Computed values

## clausthalite (lead monoselenide), at 1.5 GPa
PBEsol results
a: 6.050 Å
mass per unit volume: 8.586 g/cm3
mean NN distance: 3.025 Å
shortest center-to-vertex distance in the Pb coordination polyhedron: 3.025 Å
longest Pb bond length in the first coordination shell: 3.025 Å
dilatation ΔV/V: -2.606 %
measured: PbSe (Fm-3m) at ambient pressure: a = 6.15 Å (300 K), density 8.1 g/cm³ (300 K)

## Cs2AuInBr6 (space group #225), at 0.5 GPa
PBE results
a: 11.11 Å
mass per unit volume: 5.126 g/cm3
mean NN distance: 3.003 Å
shortest center-to-vertex distance in the Cs coordination polyhedron: 3.926 Å
longest Cs bond length in the first coordination shell: 3.926 Å
dilatation ΔV/V: -1.816 %

## TiTaGe2Si2 (space group F222)
PBEsol results
a: 4.889 Å
b-axis lattice constant: 8.431 Å
unit-cell parameter c: 8.669 Å
mass per unit volume: 7.997 g/cm3
mean NN distance: 2.572 Å

## GeSi2O6 (space group C2), -2% uniaxial strain along [100]
PBE results
a: 8.626 Å
b-axis lattice constant: 5.016 Å
unit-cell parameter c: 5.611 Å
mass per unit volume: 3.076 g/cm3
mean NN distance: 1.656 Å
shortest center-to-vertex distance in the O coordination polyhedron: 1.638 Å

## IrPtGeSi (space group #11), -3% uniaxial strain along [010]
PBEsol results
a: 5.489 Å
b-axis lattice constant: 3.506 Å
unit-cell parameter c: 6.244 Å
mass per unit volume: 13.49 g/cm3
mean NN distance: 2.421 Å
shortest center-to-vertex distance in the Pt coordination polyhedron: 2.439 Å

## HfZr2Nb2N5 (space group #160), at 16 GPa
r2SCAN results
a: 3.132 Å
unit-cell parameter c: 38.33 Å
mass per unit volume: 9.434 g/cm3
mean NN distance: 2.202 Å
shortest center-to-vertex distance in the Hf coordination polyhedron: 2.188 Å
longest Hf bond length in the first coordination shell: 2.211 Å

## molybdenum diphosphide (space group #12), +1% uniaxial strain along [010]
PBEsol results
a: 8.436 Å
b-axis lattice constant: 3.158 Å
unit-cell parameter c: 7.434 Å
mass per unit volume: 6.068 g/cm3
mean NN distance: 2.383 Å
shortest center-to-vertex distance in the P coordination polyhedron: 2.199 Å
measured: MoP2 (C2/m): c = 7.472 Å (X-ray diffraction, on the paper's own axes)

## HfZrNbN3 (space group P3m1)
r2SCAN results
a: 3.192 Å
unit-cell parameter c: 7.770 Å
mass per unit volume: 9.800 g/cm3
mean NN distance: 2.228 Å
shortest center-to-vertex distance in the Hf coordination polyhedron: 2.211 Å
longest Hf bond length in the first coordination shell: 2.248 Å

## GeBiSb3Te7 (space group P3m1)
rev-vdW-DF2 results
a: 4.327 Å
unit-cell parameter c: 23.67 Å
mass per unit volume: 6.662 g/cm3
mean NN distance: 3.043 Å
shortest center-to-vertex distance in the Sb coordination polyhedron: 3.027 Å
longest Sb bond length in the first coordination shell: 3.199 Å

## VCo2NiSi2 (space group #11), +0.5% uniaxial strain along [001]
PBEsol results
a: 5.516 Å
b-axis lattice constant: 3.539 Å
unit-cell parameter c: 6.907 Å
mass per unit volume: 6.987 g/cm3
mean NN distance: 2.290 Å
shortest center-to-vertex distance in the Co coordination polyhedron: 2.207 Å

## ordered In0.75Ga0.25Se0.75S0.25 (space group #156), -0.5% biaxial strain in the (0001) plane
PBE+D3(BJ) results
a: 3.909 Å
unit-cell parameter c: 16.48 Å
mass per unit volume: 5.202 g/cm3
mean NN distance: 2.582 Å
shortest center-to-vertex distance in the In coordination polyhedron: 2.545 Å
longest In bond length in the first coordination shell: 2.796 Å

## B2 MnPd (space group Pm-3m)
PBEsol results
a: 3.050 Å
mass per unit volume: 9.443 g/cm3
mean NN distance: 2.641 Å
shortest center-to-vertex distance in the Pd coordination polyhedron: 2.641 Å
longest Pd bond length in the first coordination shell: 2.641 Å
measured: a = 3.15 Å (diffraction)